{"formula": "orthorhombic SnHfO4", "sg": "Cmmm", "case": "(100) face, 10.2-Å-thick slab", "xc": "MACE-MPA-0 (machine-learned potential)", "E_surf [J m⁻²]": 0.95}
{"formula": "trigonal InGa3Al2Sb6", "sg": "P3m1", "case": "point defect V(Sb)× (site 5 of 6), relative to the pure elements, supercell of 36 atoms", "xc": "MACE-MPA-0 (machine-learned potential)", "defect formation energy [eV]": 3.00}
{"formula": "wurtzite ZnS", "sg": "P63mc", "case": "(11-20) surface, 5.8 Å film", "xc": "WC", "ionization energy [eV]": 6.33, "experimental value": "ZnS (phase not stated): ionisation energy 7.5 eV"}
{"formula": "BiSbSe2Te", "case": "Cl substituting for Te in a sheet, 1 in 7", "xc": "LDA", "remark": "doubtful: it includes the strain energy of another functional's geometry", "substitution energy E_sub [eV]": -0.41}
{"formula": "MgZnAsCl", "sg": "P3m1", "xc": "LDA", "theoretical E_gap [eV]": 0.00}
{"formula": "rhombohedral Y2Sc2InN5", "sg": "R3m", "case": "point defect Sc(Y)× (site 2 of 2), relative to the pure elements, supercell of 30 atoms", "xc": "PBEsol", "defect formation energy [eV]": -0.34}
{"formula": "monoclinic ordered Mg0.5Zn0.5O", "sg": "Cm", "case": "biaxially strained by -2% in the (10-10) plane", "xc": "PBE0", "theoretical width of the largest electronic gap close to E_F [eV]": 4.097, "theoretical electronic gap between occupied and empty levels [eV]": 4.097, "experimental value": "Mg0.5Zn0.5O (alloy): band gap 4.5 eV (film, metastable solid solution)"}
{"formula": "NaCl-type AlAs", "xc": "WC", "total density of states (TDOS) at E_F [states/eV per atom]": 0.399, "Fermi-surface average of v_F [10⁵ m/s]": 7.362}
{"formula": "orthorhombic Al5PAs3Sb", "sg": "Imm2", "case": "(010) face, 8.2-Å-thick slab", "xc": "r2SCAN", "EA [eV]": 4.19}
{"formula": "MgCd2Zn3O6", "sg": "Pm", "xc": "PBE", "mean nearest-neighbour (NN) distance of magnesium for a coordination number of 6 [Å]": 2.235, "mean nearest-neighbour (NN) distance of cadmium for a coordination number of 6 [Å]": 2.341}
{"formula": "Ni3In2Bi2", "sg": "C2/m", "case": "(010) surface, 10.4 Å film", "xc": "PBE", "average DOS within approximately ±0.2 eV of the Fermi level [states/eV per atom]": 0.576}
{"formula": "tungstenite (WS2)", "sg": "P63/mmc", "case": "atomically thin sheet, 1-layer slab", "xc": "r²SCAN+rVV10", "remark": "doubtful: it includes the strain energy of another functional's geometry", "enthalpy of formation [eV/atom]": -0.90}
{"formula": "monoclinic Si9C8N", "sg": "Cm", "case": "pair arrangement: intermediate", "xc": "optB88-vdW", "remark": "doubtful: it includes the strain energy of another functional's geometry", "defect pairing energy (negative when pairing is favourable) [eV]": 0.041}
{"formula": "beta-Sn3N4", "case": "(0001) face, 3.4-Å-thick slab", "xc": "r2SCAN", "ionization energy [eV]": 6.28, "experimental value": "Sn3N4 (Fd-3m): ionisation energy 5.9 eV (film)"}
{"formula": "orthorhombic ordered Mg0.75Cd0.25F2", "sg": "Pmmm", "case": "point defect V(Mg)× (site 3 of 3), relative to the pure elements, supercell of 36 atoms", "xc": "PBEsol", "defect formation energy [eV]": 12.44}
{"formula": "tetragonal TaNbP2O10", "sg": "P4mm", "xc": "PBE", "mass per unit volume [g/cm3]": 4.746, "nearest-neighbor distance averaged over all atoms [Å]": 1.612, "lattice parameter a [Å]": 6.498, "c [Å]": 4.107, "mean shortest distance from Nb to any other atom [Å]": 1.769, "mean shortest distance from Ta to any other atom [Å]": 1.816}
{"formula": "ilmenite-type LiNbO3", "case": "(0001) face, 9.5-Å-thick slab", "xc": "PBE+D2", "EA [eV]": 2.66, "experimental value": "LiNbO3 (R3c): electron affinity 1.5 eV"}
{"formula": "tetragonal Li2Zn2AsP", "sg": "P-4m2", "xc": "BLYP", "bulk modulus [GPa]": 50}
{"formula": "Li2TaNbO6", "sg": "R3", "case": "Hf substituting for Nb, 1 in 4", "xc": "PBE", "total spin moment per cell [μ_B]": 0.995, "maximum spin magnetic moment on a single atom [μ_B]": 0.109}
{"formula": "B3N2P", "sg": "P3m1", "case": "S substituting for P, 1 in 4", "xc": "PBEsol", "substitution energy E_sub [eV]": 0.80}
{"formula": "triclinic Pd4Te3SeS4", "sg": "P1", "xc": "PBEsol", "theoretical E_gap [eV]": 0.00}
{"formula": "Ge3Sn", "sg": "P-3m1", "xc": "MACE-MPA-0 (machine-learned potential)", "volume per atom [Å^3/atom]": 26.3}
{"formula": "rhombohedral ScAlO3", "sg": "R-3", "xc": "MACE-MPA-0 (machine-learned potential)", "wavenumber of the lowest-lying optical phonon at the Brillouin zone centre (negative if imaginary) [cm-1]": 220.7}
{"formula": "ReSTe", "sg": "F-43m", "case": "(001) surface, 10.2 Å film", "xc": "PET-MAD-S 1.6 (machine-learned potential)", "E_surf [J m⁻²]": 0.59}